Calculated properties

## ordered Ba0.25Sr0.75ZrO3 in Pm
DFT-r2SCAN results
remark: signs depend on the cell's orientation
electrons' part of the Pockels coefficient (r33): 0.08 pm/V
electrons' part of the Pockels coefficient (r11): -0.11 pm/V
electrons' part of the Pockels coefficient (r42): 0.03 pm/V
electrons' part of the Pockels coefficient (r51): -0.02 pm/V
electrons' part of the Pockels coefficient (r31): 0.04 pm/V
electrons' part of the Pockels coefficient (r62): 0.02 pm/V

## CoNiSi4 in P4/mmm
DFT-r2SCAN results
mean on site force constant (Co): 274 N/m
mean on site force constant (Ni): 225 N/m
mean on site force constant (Si): 186 N/m

## Hg2SO4 in P2/c, p-type carriers
r2SCAN + spin-orbit coupling results
Seebeck coefficient at 300 K (doping 1e+18 per cm³): 433 μV/K
Seebeck coefficient at 300 K (doping 1e+19 per cm³): 240 μV/K
Seebeck coefficient at 300 K (doping 1e+20 per cm³): 86 μV/K
Seebeck coefficient at 300 K (doping 1e+21 per cm³): 23 μV/K

## CuScS2 in P3m1
HSE06 + spin-orbit coupling results
undoped conductivity over relaxation time (900 K): 0.00013 ×10¹⁸ per Ω m s

## RuIrO4 in Cmmm
DFT-r2SCAN results
rms displacement at 298 K (Ru, a): 0.045 Å
rms displacement at 298 K (Ru, b): 0.052 Å
rms displacement at 298 K (Ru, c): 0.042 Å
rms displacement at 298 K (Ir, a): 0.046 Å
rms displacement at 298 K (Ir, b): 0.047 Å
rms displacement at 298 K (Ir, c): 0.039 Å

## CuAsTe3 in Cmc21, at a temperature of 300 K
r2SCAN+rVV10 results
median free path (heat carriers): 7.7 nm
median speed (heat carriers): 1.4 km/s
median lifetime (heat carriers): 5.3 ps

## SmSF in P4/nmm
DFT-r2SCAN results
volume: 17.2 Å³ per atom
observed: volume = 17.18 Å³/atom (diffraction)

## γ-PbGe4O9
DFT-r2SCAN results
remark: signs depend on the cell's orientation
Pockels coefficient (r22): -4.36 pm/V
Pockels coefficient (r61): -3.55 pm/V
Pockels coefficient (r12): -2.93 pm/V
Pockels coefficient (r63): -1.54 pm/V
Pockels coefficient (r52): -1.53 pm/V
Pockels coefficient (r41): -1.16 pm/V

## Sr4RhNbO8 in Cmmm, at 300 K
DFT-r2SCAN results
lattice thermal conductivity (a): 3.8 W/(m K)
lattice thermal conductivity (b): 2.7 W/(m K)
lattice thermal conductivity (c): 3.6 W/(m K)

## VMoO5 in P4/n, O 1s XPS peak
DFT-HSE06 results
binding energy from the valence band top: 527.87 eV

## NH4BePO4 in Pna21, p-type carriers
HSE06 + spin-orbit coupling results
highest power factor over relaxation time (300 K): 9.5 ×10¹⁰ W/(m K² s)
highest power factor over relaxation time (600 K): 14 ×10¹⁰ W/(m K² s)
highest power factor over relaxation time (900 K): 15 ×10¹⁰ W/(m K² s)

## Ag2MgSnS4 in I-4, p-type carriers
r2SCAN + spin-orbit coupling results
remark: The undoped crystal's own electrons and holes change the coefficient by 10 μV/K or more up to 10¹⁸ per cm³ at 900 K, and the second set's often at heavier doping and lower temperature too. Those values hang on the gap, and on giving electrons and holes the same relaxation time. r2SCAN usually makes a gap too narrow. HSE06 gives these bands a gap of 1.94 eV
Seebeck coefficient at 900 K (doping 1e+18 per cm³): 761 μV/K
Seebeck coefficient at 900 K (doping 1e+19 per cm³): 576 μV/K
Seebeck coefficient at 900 K (doping 1e+20 per cm³): 380 μV/K
Seebeck coefficient at 900 K (doping 1e+21 per cm³): 198 μV/K

## MgAl2Te3Se in P1
r2SCAN+rVV10 results
mean on site force constant (Mg): 82 N/m
mean on site force constant (Al): 145 N/m
mean on site force constant (Te): 111 N/m
mean on site force constant (Se): 119 N/m

## BaMg2Au2 in I4/mmm
DFT-r2SCAN results
resistivity rise at 300 K: 0.35 % per K
resistivity at 77 K: 3.0 μΩ cm
resistivity of 8nm wire along best of three axes at 300 K: 26 μΩ cm
current weighted mean free path at 300 K: 12 nm
Drude lifetime at 300 K: 15 fs
electronic thermal conductivity by Wiedemann Franz at 300 K: 50 W/(m K)

## Sr2YSbO6 in P21/c
DFT-r2SCAN results
percent change of axes for 1 percent of volume (a): 0.32
percent change of axes for 1 percent of volume (b): 0.35
percent change of axes for 1 percent of volume (c): 0.33

## Li16Nb2ON8 in R-3
DFT-r2SCAN results
highest polar longitudinal frequency: 815 cm-1